crystal; symmetry; case; lab value; method; remark; result
dhcp Al; P63/mmc; +1% biaxial strain in the (0001) plane; -; EAM (force field); without LO-TO splitting; top zone-centre optical mode 312 cm^-1
TiNbSi4; Amm2; -; -; PET-OMat-S (machine-learned potential); -; "modulus of rigidity (Hill average) 88.38 GPa; modulus of elasticity (Hill average) 220.0 GPa"
Ir2Si; P63/mmc; at 5 GPa; Ir2Si (Pnma) at ambient pressure: density 17.066 g/cm³ (X-ray); r²SCAN; -; "lattice parameter a 4.144 Å; unit-cell parameter c 5.423 Å; density ρ 16.98 g/cm³; nearest-neighbor distance averaged over all atoms 2.499 Å; shortest Si nearest-neighbour distance 2.393 Å; longest Si–neighbour distance in the first coordination sphere 2.393 Å"
TiCrCN; P4/mmm; on the lattice of TiHfCN; -; GGA-PBE; -; "nearest-neighbor distance averaged over all atoms 2.217 Å; mean Cr-site bond distance (CN = 6) 2.228 Å"
ScAl; Fd-3m; -; -; GGA-PBE; -; calculated band gap 0.00 eV
Ni3Ag2Cu3In4; P3m1; -; -; MACE-MPA-0 (machine-learned potential); -; formation energy 0.03 eV/atom
HfSiO4 (hafnium orthosilicate); Cmmm; +1.5% uniaxial strain along [001], other dimensions held; -; PET-OMat-S (machine-learned potential); -; "energy relative to the unstrained structure 3.420 meV atom⁻¹; σ (uniaxial, tension positive) 6.919 GPa"
Ru3HgC; Pm-3m; -1% uniaxial strain along [110]; -; rev-vdW-DF2; doubtful; volume 13.6 Å³ per atom
LiGeNO; Pca21; -; -; MACE-MPA-0 (machine-learned potential); without LO-TO splitting; top zone-centre optical mode 756 cm^-1
SiSe2 (silicon diselenide); P3121; -1% biaxial strain in the (0001) plane; unstrained SiSe2 (phase not stated): band gap 2.4 eV; RPBE; -; calculated band gap 1.83 eV
ordered Ga2.5Al0.5NP2; Cm; -3% uniaxial strain along [010]; -; HSE06@PBE; -; calculated band gap 0.89 eV
In5ScN6; P31m; -; -; LDA; -; hole effective mass (harmonic mean over directions) 0.356 m_0
Ce2AuO4; I4/mmm; -; -; SevenNet-l3i5 (machine-learned potential); without LO-TO splitting; top zone-centre optical mode 532 cm^-1
ordered Pb3CdS1.5Se2.5; Pm; -; -; GLLB-SC; -; calculated band gap 1.25 eV
ordered Ge0.5Sn0.5N; R-3m; -; -; MACE-MPA-0 (machine-learned potential); -; formation energy 0.50 eV/atom
ZnGeTi2O6; R3; -3% biaxial strain in the (0001) plane, other dimensions held; -; GGA-PBEsol; -; hole effective mass (harmonic mean over directions) 5.187 m_0
CsCl-type GdAg; Pm-3m; -; volume 24.11 Å³/atom (diffraction); PBEsol+U; -; volume 23.5 Å³ per atom
Ag2S (silver sulphide); Cmcm; -3% uniaxial strain along [100]; unstrained Ag2S (P21/c): volume 18.93 Å³/atom (diffraction); GGA-PBEsol; -; volume 20.0 Å³ per atom
NbTa2; P-3m1; -; -; GGA-PBE; -; calculated band gap 0.00 eV
ZrSiO4; F-43m; -; -; GGA-PBE; -; electron effective mass 0.67 m_0
HfZr2O6; Immm; at 7.5 GPa; -; LDA; -; "longest Hf–neighbour distance in the first coordination sphere 2.147 Å; volumetric change -2.538 %"
ordered Mg0.5Cd0.5Te; I-42d; -; -; MACE-MPA-0 (machine-learned potential); -; elastic stiffness constant C44 17.30 GPa
Y2LuScO6; P3m1; +1.5% biaxial strain in the (0001) plane, other dimensions held; -; GGA-PBE; doubtful; energy relative to the unstrained structure 6.402 meV atom⁻¹
ordered PbZr0.5Hf0.5O3; Pmm2; +2% biaxial strain in the (001) plane, other dimensions held; -; HSE06@PBE; -; calculated smallest direct gap 3.615 eV
KNbO3 (potassium niobium oxide); Pm-3m; -2% biaxial strain in the (001) plane; -; LAK; -; calculated smallest direct gap 2.778 eV
cubic dicalcium germanide; -; -; -; GGA-PBEsol; -; formation energy -0.62 eV/atom
hcp iron; P63/mmc; +1.5% biaxial strain in the (0001) plane; unstrained Fe (α (bcc), Im-3m): density 7.86 g/cm³; GGA-PBEsol; -; "lattice parameter a 2.464 Å; unit-cell parameter c 3.810 Å; density ρ 9.262 g/cm³; nearest-neighbor distance averaged over all atoms 2.377 Å; shortest Fe nearest-neighbour distance 2.377 Å; longest Fe–neighbour distance in the first coordination sphere 2.464 Å"
Ni3Pt; Pm-3m; on the lattice of Ni3Fe; "unstrained Ni3Pt (Cu3Au type (L1_2), ordered, Pm-3m): saturation moment per atom 0.38 μB (annealed, ordered; extrapolated to 0 K)"; GGA-PBEsol; doubtful; magnetization M 0.43 μB per atom
ordered Ge0.5Si0.5O2; P21/c; +2% uniaxial strain along [001]; -; rigid-ion Morse (force field); -; "energy relative to the unstrained structure 3.825 meV atom⁻¹; σ (uniaxial, tension positive) 6.874 GPa"
SiC (silicon carbide); P-6m2; -; -; GGA-PBE; doubtful: it includes the strain energy of another functional's geometry; total energy with respect to the P63mc structure 1305 meV atom⁻¹
ordered Sr0.5Ca0.5ZrO3; I-42m; -; -; r²SCAN; -; calculated smallest direct gap 4.322 eV
rhombohedral tungsten disulphide; -; +2% uniaxial strain along [0001], other dimensions held; unstrained WS2 (3R, R3m): smallest direct gap 2.06 eV (77 K, A exciton transition energy, exciton binding not added); HSE06@PBE; -; calculated smallest direct gap 2.466 eV